compound  space group  system  functional  remark  result  experimental value
cubic BAs  -  (110)-oriented surface, film 10.1 angstroms in thickness  DFT-PBE  -  ionization potential (IP) 5.1 eV  -
MgCdIn3AlO8  R3m  -  DFT-PBEsol  -  mixing energy relative to Mg2In3AlO8 and Cd2In3AlO8 in the R-3m structure 8.757 meV per atom  -
CdHg2ZnTe4  I-4  neutral Zn on the Hg site (Zn_Hg) (site 2 of 2), 32-atom host supercell, chemical potentials taken from the elemental phases  PET-MAD-S 1.6 (machine-learned potential)  -  ΔEf -0.6 eV  -
IrPt2  Immm  (001)-oriented surface, film 8.3 angstroms in thickness  DFT-PBE  -  surface energy per unit area 1.9 J m⁻²  -
rhombohedral Bi  R-3m  -  SevenNet-0 (machine-learned potential)  -  volume per atom 36 Å³ per atom  volume = 35.07 Å³/atom (78 K, diffraction)
TaWC2  Pmm2  neutral Ta vacancy (V_Ta), 32-atom host supercell, chemical potentials taken from the elemental phases  MACE-MPA-0 (machine-learned potential)  -  ΔEf 4.6 eV  -
SiGeN2O  Cc  -  PBE+D3(BJ)  doubtful: it includes the strain energy of another functional's geometry  mixing energy relative to Ge2N2O and Si2N2O in the Cmc21 structure 2.758 meV per atom  -
LaBiS3  P3m1  (11-20)-oriented surface, film 4.6 angstroms in thickness  HSE06@PBE  -  ionization potential (IP) 6.0 eV  -